First-principles data

MgY2Ni9 (space group R3m) by SevenNet-0 (machine-learned potential) -> volume 13.9 Å³/atom
AgCaTeBr (space group R-3m, No. 166) by r2SCAN+D3(BJ) -> volume 29.1 Å³/atom
BaLa5O8 (space group I-4) by GGA-PBEsol -> volume 15.4 Å³/atom
Ge3STe2 (space group Cm, No. 8) by r2SCAN+rVV10 -> volume 25.1 Å³/atom
Hg4Au (space group I4/m, No. 87) by SevenNet-l3i5 (machine-learned potential) -> volume 27.0 Å³/atom
ReSnSe4 (space group C2/m, No. 12) by rVV10 -> volume 24.5 Å³/atom
NbTaY2O8 (space group Pnc2, No. 30), P = 12 GPa by GGA-PBEsol -> volume 11.9 Å³/atom
Y2SrBaO5 (space group P-1, No. 2), P-1-ordered, unlike-pair fraction 0% by HSE -> volume 16.6 Å³/atom
PdSi (space group Pm-3m, No. 221) by HISS -> volume 13.8 Å³/atom [expt.: PdSi (Pnma): volume = 14.51 Å³/atom (diffraction)]
FeSeO (space group P2_1/c, No. 14), P = 20 GPa by HSE -> volume 10.9 Å³/atom
Ca3AsBrCl2 (space group P4/mmm, No. 123) by GGA-PBEsol -> volume 27.2 Å³/atom
LuS2 (space group C2/m, No. 12) by MACE-MPA-0 (machine-learned potential) -> volume 21.9 Å³/atom
C8H12O4 (space group P-1, No. 2), P = 8 GPa by HSE06+D3(BJ) -> volume 6.4 Å³/atom [expt.: C8H12O4 (P-1) at ambient pressure: volume = 8.54 Å³/atom (298 K, diffraction)]
Ga2S3 (space group R-3m, No. 166) by r2SCAN+D3(BJ) -> volume 18.8 Å³/atom [expt.: Ga2S3 (Cc): volume = 21.34 Å³/atom (294 K, diffraction)]
Nb2SeS (space group Cm, No. 8), -2% (001) biaxial strain by PET-MAD-S 1.6 (machine-learned potential) -> volume 16.5 Å³/atom
BAl3P2As2 (space group Cmm2) by r²SCAN -> volume 19.2 Å³/atom
C12H8O2S (space group C2/c, No. 15), P = 0.5 GPa by PET-OMat-S+D3(BJ) (machine-learned potential) -> volume 9.8 Å³/atom [expt.: C12H8O2S (C2/c) at ambient pressure: volume = 10.61 Å³/atom (173 K, diffraction)]
ZnCd2Te3 (space group P3m1, No. 156) by Stillinger-Weber (force field) -> volume 32.0 Å³/atom
gamma-TeO2, +1% strain applied along the [001] axis by SG4 -> volume 15.2 Å³/atom [expt.: unstrained TeO2 (P212121): volume = 15.23 Å³/atom (diffraction)]
full-Heusler GaCo2Zr by r²SCAN -> volume 13.7 Å³/atom
FeB-type MnB (space group Pnma) by GGA-PBEsol -> volume 8.2 Å³/atom [expt.: volume = 8.58 Å³/atom (diffraction)]
Zn7SnSe4Te4 (space group Pm, No. 6) by r2SCAN+rVV10 -> volume 22.2 Å³/atom
As2WTe3 (space group P-3m1) by rev-vdW-DF2 -> volume 24.7 Å³/atom
Ga5AlN3P3 (space group P3m1) by GGA-PBEsol -> volume 15.4 Å³/atom
Ga5Ba5Si (space group P-6m2, No. 187) by PET-OMAD-S (machine-learned potential) -> volume 28.7 Å³/atom
SnInAu2 (space group R3m, No. 160) by r²SCAN -> volume 23.1 Å³/atom
MoZrSi2C4 (space group P3m1, No. 156), P3m1-ordered, unlike-pair fraction 30% by r2SCAN+D3(BJ)-ATM -> volume 12.3 Å³/atom
Pb3SnS4 (space group Cmmm) by SOGGA -> volume 24.8 Å³/atom
NiErO2 (space group R-3m, No. 166) by GGA-PBEsol (remark: not the ground state) -> volume 14.7 Å³/atom
IrIn2 (space group Fm-3m) by HSE -> volume 21.3 Å³/atom
GaZnF5 (space group Immm, No. 71) by r²SCAN -> volume 12.5 Å³/atom
demicheleite-(I) (BiSI) by rev-vdW-DF2 -> volume 30.9 Å³/atom [expt.: volume = 29.62 Å³/atom (diffraction)]